Simulation summary

Compound	Space group	System	Method	Remark	Result	experimental value
SrMg2AsBi	#156	-	B3PW91	-	calculated lowest direct bandgap 1.497 eV	-
BaSrSi4	#71	-	r2SCAN+D3(BJ)+SOC	-	DOS within ~0.2 eV of E_F 0.494 states/eV per atom	-
In2GaBP3Sb	#38	-	HSE06 hybrid DFT	-	heat of formation -0.13 eV per atom	-
KNaSe	#129	-	B1WC	-	calculated bandgap energy 3.03 eV	-
SrC2-II	C2/c	-	r2SCAN meta-GGA	-	mean atomic volume 19.3 Å³ per atom	volume 19.25 Å³/atom (diffraction)
Ta2NbNi	#123	-	r2SCAN+rVV10	-	DOS within ~0.2 eV of E_F 0.952 states/eV per atom; mean Fermi speed 3.809 10⁵ m/s	-
AuCu2Ag	#47	-	optB88-vdW	doubtful: it includes the strain energy of another functional's geometry	heat of formation 0.01 eV per atom	-
BiSO	#139	-	HSE06 hybrid DFT	-	mean atomic volume 18.8 Å³ per atom	-
Ga2SnS	I-42d	-	PET-MAD-S 1.6 (machine-learned potential)	-	heat of formation -0.23 eV per atom	-
Sc2PdAg	#123	-	DFT (PBEsol)	-	mean atomic volume 18.4 Å³ per atom	-
Ga4PAs2Sb	P-4m2	-	DFT-LDA	-	elastic stiffness constant C13 54.25 GPa; elastic stiffness constant C33 112.5 GPa; elastic stiffness constant C44 52.73 GPa; Poisson's ratio (Hill) 0.260; empirically predicted hardness H_V 6.409 GPa; polycrystalline longitudinal sound velocity 4.987 km s⁻¹	-
RhPt2Sn	P4/mmm	+2.4% uniaxial strain along [110]	HSE06 hybrid DFT	-	lowest q = 0 optical phonon frequency ν_opt (minus sign if imaginary) 105.8 cm⁻¹	-
IrO2	#136	shear strain of +3.38% between the [100] and [001] directions	optB88-vdW	without LO-TO splitting	highest-frequency Γ mode without LO–TO splitting 736 cm⁻¹	unstrained IrO2 (rutile, P42/mnm): highest zone-centre phonon 752 cm⁻¹ (Raman scattering)
HgMg5S3Se3	#156	-	PET-OMat-S+D3(BJ) (machine-learned potential)	-	mean atomic volume 24.6 Å³ per atom	-
ZrNiSi	#186	lattice parameters set to TiNiSi values	HSE06 hybrid DFT	-	DOS within ~0.2 eV of E_F 0.176 states/eV per atom	-
HgCd4Se2Te3	#160	-	TPSS	doubtful: the gap is so narrow that the bands may be crossed or inverted	calculated bandgap energy 0.14 eV	-
Be3Zn3S2Se4	#8	-	DFT (PBEsol)	-	polycrystalline transverse sound velocity 2.946 km s⁻¹; Debye temperature derived from elastic moduli 369.3 K	-
NaGeAs	#160	-	SevenNet-l3i5+D3(BJ) (machine-learned potential)	-	bulk modulus B_0 28 GPa	-
Mg2Si	#225	pressure: 6 GPa	PET-MAD-S 1.6 (machine-learned potential)	-	lowest q = 0 optical phonon frequency ν_opt (minus sign if imaginary) 303.4 cm⁻¹	-
Pt3Pd6TlCd2	#12	-	DFT (PBEsol)	-	DOS within ~0.4 eV of E_F 0.838 states/eV per atom; arithmetic mean of the Voigt and Reuss shear moduli 40.99 GPa; Young's modulus E in the Hill approximation 114.5 GPa; ω_max(Γ) of the simulation cell 200.0 cm⁻¹; Poisson's ratio (Hill) 0.396; polycrystalline longitudinal sound velocity 4.056 km s⁻¹	-
RbHBrI	#6	-	DFT-LDA	doubtful	hole effective mass (harmonic mean over directions) 0.854 mₑ	-
V6GeSn	#200	-	DFT (PBEsol)	-	DOS within ~0.2 eV of E_F 1.488 states/eV per atom; arithmetic mean of the Voigt and Reuss shear moduli 47.90 GPa; Young's modulus E in the Hill approximation 132.4 GPa; elastic stiffness constant C11 266.8 GPa; elastic stiffness constant C12 146.8 GPa; elastic stiffness constant C44 41.20 GPa	-
NbNi2Cu	#123	-	HISS	-	elastic stiffness constant C13 172.1 GPa; elastic stiffness constant C33 248.3 GPa; elastic stiffness constant C44 92.35 GPa; Poisson's ratio (Hill) 0.375; polycrystalline longitudinal sound velocity 5.396 km s⁻¹; polycrystalline transverse sound velocity 2.412 km s⁻¹	-
rock-salt TaC	Fm-3m	+4.5% uniaxial strain along [110]	DFT-LDA	-	DOS within ~0.2 eV of E_F 0.317 states/eV per atom; mean Fermi speed 9.278 10⁵ m/s; free-carrier plasma energy averaged over all directions 8.180 eV; direction-averaged ρλ 6.992 10⁻¹⁶ Ω m²; σ_uniaxial (tensile > 0) 20.79 GPa	unstrained TaC (Fm-3m): plasma energy 7.9 eV (fit to optical phase data)
MgRh2In	Fm-3m	-	HSE06 hybrid DFT	-	mean atomic volume 15.5 Å³ per atom	-
Mg2CuPt3Zn6	#44	-	SevenNet-l3i5 (machine-learned potential)	-	heat of formation -0.45 eV per atom	-
Ga4BAs5	#160	-	MACE-MPA-0 (machine-learned potential)	-	mean atomic volume 21.8 Å³ per atom	-
In6NP4As	#146	-2% biaxial strain parallel to (0001)	DFT (PBEsol)	-	calculated bandgap energy 0.00 eV	-
NiSiGe	Pmn21	-	PET-OMat-S (machine-learned potential)	-	arithmetic mean of the Voigt and Reuss shear moduli 41.35 GPa; Young's modulus E in the Hill approximation 111.0 GPa; Poisson's ratio (Hill) 0.342; polycrystalline longitudinal sound velocity 5.358 km s⁻¹; polycrystalline transverse sound velocity 2.623 km s⁻¹; Debye temperature derived from elastic moduli 358.2 K	-
In4Se3	#166	-	DFT (PBEsol)	-	mean atomic volume 25.4 Å³ per atom	-
As2GaN3	P3m1	-	r2SCAN-L	-	mean atomic volume 16.2 Å³ per atom	-
K2CaSnS4	P2/m	-	r2SCAN+D3(BJ)-ATM	-	hole effective mass (harmonic mean over directions) 0.667 mₑ	-